Crystal  Space group  System  Functional  Remark  Result  lab value
AlB2-type B2Ho  -  -  MACE-MPA-0 (machine-learned potential)  -  elastic tensor component C44 132.6 GPa; Poisson's ratio (Hill) 0.164; polycrystalline longitudinal elastic wave velocity v_l 6.517 km s⁻¹; transverse elastic wave velocity in the polycrystal 4.133 km s⁻¹; elastic Debye temperature θ_D 596.3 K  -
rhombohedral PbZrO3  R3m  -  LDA  -  calculated energy band gap 2.89 eV  -
trigonal BaCaMgO8Sn2Sr  P3m1  -  r2SCAN  doubtful: it includes the strain energy of another functional's geometry  E_f -2.46 eV/atom  -
fcc Mg  -  -  MEAM (force field)  -  mean atomic volume 23.2 Å³ per atom  Mg (P63/mmc): volume = 23.79 Å³/atom (diffraction)
GaBCO  -  sheet  HSE06  -  calculated energy band gap 2.76 eV  -
6H-CSi  -  (0001)-plane biaxial strain: -1.6%  PBEsol  -  average electron effective mass 0.64 m₀  unstrained CSi (6H, P63mc): electron mass = 0.61 m_e
monoclinic FeMnOS  Pm  -  MACE-MPA-0 (machine-learned potential)  -  Voigt–Reuss–Hill shear modulus 23.88 GPa; VRH Young's modulus 65.22 GPa; Poisson's ratio (Hill) 0.366; polycrystalline longitudinal elastic wave velocity v_l 5.327 km s⁻¹; transverse elastic wave velocity in the polycrystal 2.452 km s⁻¹; elastic Debye temperature θ_D 322.4 K  -
half-Heusler IrMnSb  -  (111)-plane biaxial strain: +2.25%  PBEsol  -  magnetic moment per atom 1.02 Bohr magnetons per atom  unstrained IrMnSb (C1_b half-Heusler, F-43m): saturation moment per atom = 1.27 μB
monoclinic S4SnTi  Pc  -  PBEsol  -  E_f -0.73 eV/atom  -
cubic CdSnZn2  F-43m  -  RPBE  -  Fermi-surface average of v_F 10.24 10⁵ m/s  -
monoclinic CoRuSi2  P2_1  (001)-plane biaxial strain: -1%  PBEsol  -  distance from Co to its farthest first-shell neighbor 2.831 Å; out-of-plane strain ε_⊥ for the (001) orientation 0.981 %  -
β-Br4Si  -  -  r2SCAN+D3(BJ)  -  mean atomic volume 33.4 Å³ per atom  volume = 33.91 Å³/atom (147 K, diffraction)
tetragonal CuInSe2  P-4m2  at 1 GPa  PBEsol  -  calculated energy band gap 0.00 eV  CuInSe2 (phase not stated) at ambient pressure: band gap = 1.04 eV (bulk)
InS  -  nanosheet, in the InSe lattice  LDA  -  mean nearest-neighbour (NN) spacing 2.521 Å; thickness between the outermost atoms 2.985 Å; average S-site bond length (3 nearest neighbors) 2.530 Å  -
rock-salt BaS  Fm-3m  -  PBE+D3(BJ)  -  E_f -2.29 eV/atom  formation enthalpy = -440 kJ/mol (NaCl type (B1), 298 K)
monoclinic Hg2SSe  Cm  -  Stillinger-Weber (force field)  -  Voigt–Reuss–Hill shear modulus 21.31 GPa; VRH Young's modulus 57.10 GPa  -
rock-salt SrS  Fm-3m  -  PBE  -  calculated energy band gap 2.52 eV  band gap = 4.1 eV
rhombohedral CdN2Ti  R-3m  under biaxial strain of +1.6% in the (0001) plane, other dimensions fixed  PET-OMat-S (machine-learned potential)  -  energy relative to the unstrained structure 8.693 meV/atom; average in-plane normal stress (+ tensile, − compressive) 7.203 GPa  -
TaInS2  P-6m2  -  PW91  -  mean atomic volume 21.5 Å³ per atom  -
ScIn2GaN4  C2/m  -  PBEsol  -  mean atomic volume 11.5 Å³ per atom  -
Mg14AgSb  P-6m2  +2% uniaxial strain along [0001]  r2SCAN  -  DOS within ~0.4 eV of E_F 0.349 states/eV per atom; energy relative to the unstrained structure 2.062 meV/atom; longitudinal stress in uniaxial tension (+) or compression (−) 1.560 GPa  -
orthorhombic O5TiW  Pmn2_1  (010)-plane biaxial strain: -1%  PET-OMat-S (machine-learned potential)  -  energy relative to the unstrained structure 3.328 meV/atom; average in-plane normal stress (+ tensile, − compressive) -3.929 GPa  -
monoclinic CdO6P2  C2/c  -  PBE  -  mean atomic volume 13.6 Å³ per atom  CdO6P2 (Pbca): volume = 12.86 Å³/atom (diffraction)
GaIn3S4  -  nanosheet, +1% equibiaxial in-plane strain  PBE+D3  -  average electron effective mass 0.23 m₀  -
tetragonal C2Hf3N5Zr4  I4mm  (001)-plane biaxial strain: +0.8%  PBEsol  -  mean atomic volume 12.0 Å³ per atom  -
trigonal As2SrV2  P-3m1  -  PBEsol  -  mean atomic volume 20.3 Å³ per atom  -
oxyvanite (O5V3)  -  -  PBEsol  -  smallest first-neighbour distance of oxygen 1.836 Å; distance from O to its farthest first-shell neighbor 2.109 Å  -
cubic Br3CsPb  -  -  HSE06@PBE  -  calculated energy band gap 1.89 eV  -
trigonal AsGa3P2  P3m1  at 2 GPa  GW (G0W0@PBE)  -  calculated min. direct gap 1.978 eV  -
orthorhombic Pd3PtSi4  Amm2  -  r2SCAN  -  DOS within ~0.2 eV of E_F 0.195 states/eV per atom  -
orthorhombic CRe2SiY  Cmcm  -  PBEsol  -  DOS within ~0.2 eV of E_F 0.426 states/eV per atom  -
trigonal Fe5MnSe6  P-3m1  (0001)-plane biaxial strain: +2.4%  LDA  -  DOS within ~0.4 eV of E_F 1.095 states/eV per atom; DOS spin polarization near E_F -19.39 %; largest local magnetic moment (spin contribution) 2.800 μ_B; average in-plane normal stress (+ tensile, − compressive) 0.786 GPa  -